Computed values

Compound & Symmetry & Method & Remark & Result & observed \\
\hline
Mg$_2$GaO$_2$(BO$_3$) & Pbam & DFT (r2SCAN) & - & electronic permittivity 3.12; ionic permittivity 5.93; refractive index 1.77; birefringence 0.012; reflectance below the gap 0.077; electronic polarisability 8.29 Å³ per formula unit & - \\
CuCr$_2$O$_6$ & P$\bar{1}$ & r2SCAN+U and HSE06 & - & electronic permittivity 5.16; ionic permittivity 4.34; refractive index 2.27; birefringence 0.237; reflectance below the gap 0.151; electronic polarisability 15.2 Å³ per formula unit & - \\
InVO$_4$ & C2/m & DFT (r2SCAN) & has imaginary modes & electronic permittivity 5.11; refractive index 2.26; birefringence 0.490; reflectance below the gap 0.149; electronic polarisability 10.8 Å³ per formula unit; highest polar longitudinal frequency 1030 cm-1 & - \\
SnGeSe$_2$ & Pmc2$_1$ & r2SCAN and r2SCAN+rVV10 & - & electronic permittivity 14.2; ionic permittivity 13.1; refractive index 3.77; birefringence 0.206; reflectance below the gap 0.337; electronic polarisability 19.7 Å³ per formula unit & - \\
ZnS & P3m1 & hybrid DFT (HSE06) & - & electronic permittivity 5.12; refractive index 2.26; birefringence 0.011; reflectance below the gap 0.150; electronic polarisability 5.41 Å³ per formula unit & ZnS (phase not stated): electronic permittivity 5.14 (298 K); ZnS (sphalerite, F-43m): refractive index 2.37 (at 589 nm); ZnS (wurtzite, P63mc): size of the birefringence 0.004 (single crystal, at 1400 nm) \\
SnV$_4$O$_{12}$ & C2 & DFT (r2SCAN) & - & electronic permittivity 3.78; ionic permittivity 4.51; refractive index 1.94; birefringence 0.226; reflectance below the gap 0.103; electronic polarisability 28.8 Å³ per formula unit & - \\
LiEuAsS$_3$ & P2$_1$/c & PBEsol+U & - & electronic permittivity 6.86; ionic permittivity 6.34; refractive index 2.62; birefringence 0.260; reflectance below the gap 0.200; electronic polarisability 20.1 Å³ per formula unit & - \\
LiMgAlF$_6$ & P321 & DFT (r2SCAN) & - & electronic permittivity 1.97; ionic permittivity 3.68; refractive index 1.40; birefringence 0.007; reflectance below the gap 0.028; electronic polarisability 5.21 Å³ per formula unit & - \\
WSe2 & P-6m2 & hybrid DFT (HSE06) & - & electronic permittivity 11.2; refractive index 3.34; birefringence 1.299; reflectance below the gap 0.291; electronic polarisability 11.5 Å³ per formula unit & WSe2 (P63/mmc): refractive index 4.5; WSe2 (layered, uniaxial, P63/mmc): size of the birefringence 1.34 (at 1550 nm, optically negative, spectroscopic ellipsometry) \\
MnH₂C₆O₄S & C2/c & r2SCAN+rVV10 and HSE06 & - & electronic permittivity 3.00; ionic permittivity 1.63; refractive index 1.73; birefringence 0.344; reflectance below the gap 0.072; electronic polarisability 16.2 Å³ per formula unit & - \\
Mn3CrO6 & R-3 & hybrid DFT (HSE06) & - & electronic permittivity 6.08; refractive index 2.47; birefringence 0.054; reflectance below the gap 0.179; electronic polarisability 15.4 Å³ per formula unit & - \\
MnZr$_4$(PO$_4$)$_6$ & R$\bar{3}$ & hybrid DFT (HSE06) & - & electronic permittivity 2.81; refractive index 1.68; birefringence 0.010; reflectance below the gap 0.064; electronic polarisability 44.8 Å³ per formula unit & - \\
Rb$_2$BaMo$_2$O$_8$ & R$\bar{3}$m & hybrid DFT (HSE06) & - & electronic permittivity 2.86; refractive index 1.69; birefringence 0.044; reflectance below the gap 0.066; electronic polarisability 21.6 Å³ per formula unit & - \\
AgIn$_2$SbTe$_2$ & Cmc2$_1$ & r2SCAN and r2SCAN+rVV10 & - & electronic permittivity 13.1; ionic permittivity 3.12; refractive index 3.62; birefringence 0.492; reflectance below the gap 0.322; electronic polarisability 39.2 Å³ per formula unit & - \\
LaPO$_4$ & P6$_2$22 & hybrid DFT (HSE06) & - & electronic permittivity 2.67; refractive index 1.63; birefringence 0.086; reflectance below the gap 0.058; electronic polarisability 8.35 Å³ per formula unit & LaPO4 (monazite, P21/c): refractive index 1.84 (at 589 nm, greatest principal value) \\
Al$_2$O$_3$ & C2/m & hybrid DFT (HSE06) & - & electronic permittivity 2.61; refractive index 1.62; birefringence 0.039; reflectance below the gap 0.056; electronic polarisability 4.59 Å³ per formula unit & Al2O3 (corundum, R-3c): size of the birefringence 0.008 (ruby and sapphire varieties); Al2O3 (phase not stated): electronic permittivity 3.1 (from n squared); Al2O3 (sapphire, R-3c): refractive index 1.768 (single crystal, at 589.29 nm, 298 K) \\
AlTaO$_4$ & I4$_1$md & hybrid DFT (HSE06) & - & electronic permittivity 4.08; refractive index 2.02; birefringence 0.032; reflectance below the gap 0.114; electronic polarisability 7.48 Å³ per formula unit & - \\
CuPtPS$_2$ & Cmc2$_1$ & DFT (r2SCAN) & - & electronic permittivity 17.6; ionic permittivity 1.88; refractive index 4.19; birefringence 0.208; reflectance below the gap 0.378; electronic polarisability 16.8 Å³ per formula unit & - \\
SnTa(PO$_4$)$_3$ & R3c & hybrid DFT (HSE06) & - & electronic permittivity 2.74; refractive index 1.65; birefringence 0.020; reflectance below the gap 0.061; electronic polarisability 21.3 Å³ per formula unit & - \\
BaCuSeF & P4/nmm & DFT (r2SCAN) & - & electronic permittivity 5.45; ionic permittivity 7.53; refractive index 2.34; birefringence 0.396; reflectance below the gap 0.160; electronic polarisability 11.7 Å³ per formula unit & - \\
CaTiGeO$_5$ & C2/c & DFT (r2SCAN) & has imaginary modes & electronic permittivity 4.32; refractive index 2.08; birefringence 0.203; reflectance below the gap 0.123; electronic polarisability 12.1 Å³ per formula unit; highest polar longitudinal frequency 861 cm-1 & - \\
Rb$_2$S$_2$ & P$\bar{6}$2m & r2SCAN and r2SCAN+rVV10 & - & electronic permittivity 2.98; ionic permittivity 2.29; refractive index 1.73; birefringence 0.168; reflectance below the gap 0.071; electronic polarisability 12.8 Å³ per formula unit & - \\
Sr2CrWO6 & I4/mmm & r2SCAN+U and HSE06 & has imaginary modes & electronic permittivity 4.92; refractive index 2.22; birefringence 0.015; reflectance below the gap 0.143; electronic polarisability 16.5 Å³ per formula unit; highest polar longitudinal frequency 836 cm-1 & - \\
double perovskite Ba$_2$GdNbO$_6$ & I4/m & r2SCAN and HSE06 & - & electronic permittivity 4.27; ionic permittivity 42.0; refractive index 2.07; birefringence 0.016; reflectance below the gap 0.121; electronic polarisability 19.1 Å³ per formula unit & - \\
BiZrO4 & P-1 & DFT (r2SCAN) & - & electronic permittivity 5.70; ionic permittivity 23.7; refractive index 2.39; birefringence 0.107; reflectance below the gap 0.168; electronic polarisability 11.6 Å³ per formula unit & - \\
LiMo$_2$O$_5$(AsO$_4$) & Pmmn & hybrid DFT (HSE06) & - & electronic permittivity 3.16; refractive index 1.78; birefringence 0.172; reflectance below the gap 0.078; electronic polarisability 18.4 Å³ per formula unit & - \\
Cu$_3$Mo$_2$O$_{10}$ & P2$_1$/c & hybrid DFT (HSE06) & - & electronic permittivity 6.99; refractive index 2.64; birefringence 0.686; reflectance below the gap 0.204; electronic polarisability 32.9 Å³ per formula unit & - \\
Ba$_5$Ir$_2$O$_{10}$ & C222$_1$ & hybrid DFT (HSE06) & - & electronic permittivity 5.07; refractive index 2.25; birefringence 0.343; reflectance below the gap 0.148; electronic polarisability 38.1 Å³ per formula unit & - \\
silver manganese tin sulfide AgMnSnS₄ & Imma & hybrid DFT (HSE06) & - & electronic permittivity 9.42; refractive index 3.07; birefringence 0.373; reflectance below the gap 0.259; electronic polarisability 25.8 Å³ per formula unit & - \\
Cs$_2$Li$_2$TiO$_4$ & P$\bar{1}$ & hybrid DFT (HSE06) & - & electronic permittivity 3.03; refractive index 1.74; birefringence 0.025; reflectance below the gap 0.073; electronic polarisability 14.8 Å³ per formula unit & - \\
La$_3$BiCu$_2$O$_8$ & P4mm & hybrid DFT (HSE06) & - & electronic permittivity 5.20; refractive index 2.28; birefringence 0.254; reflectance below the gap 0.152; electronic polarisability 27.7 Å³ per formula unit & - \\
K$_2$PdSe$_2$ & Immm & hybrid DFT (HSE06) & - & electronic permittivity 5.66; refractive index 2.38; birefringence 1.045; reflectance below the gap 0.167; electronic polarisability 19.2 Å³ per formula unit & - \\